First-principles data

MgAlTe$_{2}$I (space group I$\bar{4}$2d)
functional: r2SCAN+rVV10
magnetic moment: 0.00 μ_B/atom

BaSr$_{4}$Si$_{2}$Se$_{4}$ (space group P2$_{1}$/m)
functional: DFT-r2SCAN
magnetic moment: 0.00 μ_B/atom

epsilon-ferric oxide
functional: r2SCAN+U
magnetic moment: 0.00 μ_B/atom
experiment: Fe2O3 (Pna21): saturation moment per atom = 0.09378 μB (nanostructure, 5 K, SQUID magnetometry)

KCuMgTe2 (space group P3m1)
functional: DFT-r2SCAN
magnetic moment: 0.00 μ_B/atom

SrC2 (space group P3121)
functional: DFT-r2SCAN
magnetic moment: 0.00 μ_B/atom

gamma-calcium metaphosphate
functional: DFT-r2SCAN
magnetic moment: 0.00 μ_B/atom

MgCdSiS$_{4}$ (space group I$\bar{4}$)
functional: r2SCAN+rVV10
magnetic moment: 0.00 μ_B/atom

Ba$_{6}$Sn$_{5}$O$_{16}$ (space group I4/mmm)
functional: DFT-r2SCAN
magnetic moment: 0.00 μ_B/atom

RbGe$_{4}$Nb$_{16}$Te$_{16}$ (space group C2/m)
functional: r2SCAN+rVV10
magnetic moment: 0.00 μ_B/atom

ordered In$_{0.5}$Al$_{0.5}$Cl$_{2}$ (space group C2/c)
functional: DFT-r2SCAN
magnetic moment: 0.00 μ_B/atom

Sb$_{2}$SeS$_{2}$ (space group C2/m)
functional: r2SCAN+rVV10
magnetic moment: 0.00 μ_B/atom

TaMoB$_{3}$ (space group Cmcm)
functional: DFT-r2SCAN
magnetic moment: 0.00 μ_B/atom

CaHfGeO$_{5}$ (space group C2/c)
functional: DFT-r2SCAN
magnetic moment: 0.00 μ_B/atom

KLiAu (space group P4/nmm)
functional: DFT-r2SCAN
magnetic moment: 0.00 μ_B/atom

NaLiCaI$_{4}$ (space group P2/m)
functional: DFT-r2SCAN
magnetic moment: 0.00 μ_B/atom

La$_{12}$Cu$_{11}$AuO$_{36}$ (space group P$\bar{1}$)
functional: DFT-r2SCAN
magnetic moment: 0.00 μ_B/atom